Computed values

[PBE] MgZn2O3 in C2, (100) surface, 4.8 Å film: VBM depth below vacuum = 5.45 eV
[PBE] α-cristobalite silica(0 0 1) surface, 5.3 Å thin film: VBM depth below vacuum = 7.93 eV [measured: SiO2 (amorphous): ionisation energy 9.4 eV]
[PBEsol] Al5P2As3 in Imm2, (100) surface, 7.9 Å film: VBM depth below vacuum = 5.54 eV
[HSE06+D3(BJ)] A-gadolinium oxide(0001) surface, 17.5 Å thin film: VBM depth below vacuum = 6.96 eV
[HSE06@PBE] ordered Hf₀.₅Zr₀.₅O₂(0 1 0) surface in P2₁/m, 3.6 Å thin film: VBM depth below vacuum = 7.40 eV
[r2SCAN] ordered Sb₂Se₁.₅Te₁.₅, 2D sheet (remark: doubtful): VBM depth below vacuum = 5.33 eV
[r2SCAN] InSbSeTe2 in R3m, sheet, 2 layers (remark: doubtful): VBM depth below vacuum = 4.39 eV
[LDA] Te₅Se(1 0 0) surface in C2, 5.9 Å thin film: VBM depth below vacuum = 5.45 eV
[PBE0@PBE] CuPt-ordered Ga2PAs in R3m, (11-20) surface, 3.9 Å film: VBM depth below vacuum = 6.14 eV
[revPBE] hexagonal sodium antimonide(0001) surface, 14.2 Å thin film: VBM depth below vacuum = 2.69 eV [measured: Na3Sb (P63/mmc): ionisation energy 3.1 eV (film, effective photoemission threshold of photocathode)]
[r²SCAN+D3(BJ)] WMoS₃Se in Cm, 2D sheet, 1-layer (remark: doubtful): VBM depth below vacuum = 6.05 eV
[r²SCAN+D3(BJ)-ATM] GaAlInP3 in P3m1, (11-20) surface, 4.0 Å film: VBM depth below vacuum = 5.91 eV
[PBE] cubic cadmium selenide(1 1 0) surface in F4̄3m, 8.7 Å thin film: VBM depth below vacuum = 5.72 eV [measured: CdSe (phase not stated): ionisation energy 6.62 eV (single crystal, (110) face, 1x1 surface)]
[PBEsol] BSb, Ge substituting for B in a sheet, 1 in 16: VBM depth below vacuum = 4.71 eV
[rev-vdW-DF2] tetragonal SrTiO3 in I4/mcm, (100) surface, 11.0 Å film: VBM depth below vacuum = 6.60 eV [measured: SrTiO3 (cubic perovskite, Pm-3m): ionisation energy 7.5 eV ((001) face, photoelectron spectroscopy)]
[r2SCAN] Ge₄H, 2D sheet: VBM depth below vacuum = 4.51 eV
[PBE] zincblende zinc selenide(1 1 0) surface, 10.1 Å thin film: VBM depth below vacuum = 5.69 eV [measured: ionisation energy 6.82 eV ((110) face, photothreshold)]
[HSE06] ScBiSb₂Se₆, 2D sheet (remark: doubtful): VBM depth below vacuum = 6.24 eV
[r2SCAN] ordered InP₀.₅As₀.₅(112̄0) surface in R3m, 4.3 Å thin film: VBM depth below vacuum = 5.49 eV
[PBE+rVV10L] KMgBi, (100) thin film, thickness: approx. 7 Å, indexing: ordered cell: VBM depth below vacuum = 3.64 eV
[HSE06] ordered Ga₀.₈Al₀.₂Sb(1 0 0) surface in Imm2, 4.3 Å thin film: VBM depth below vacuum = 5.33 eV
[rev-vdW-DF2] zincblende Sn₀.₅Ge₀.₅(1 1 0) surface, 6.6-Å-thick slab passivated with hydrogen: VBM depth below vacuum = 4.81 eV
[RPBE+D3] Au₄N₃F₃(1 0 0) surface in C2, 13.4 Å thin film: VBM depth below vacuum = 5.23 eV
[PBEsol] BAlNP(112̄0) surface in R3m, 7.9 Å thin film: VBM depth below vacuum = 5.16 eV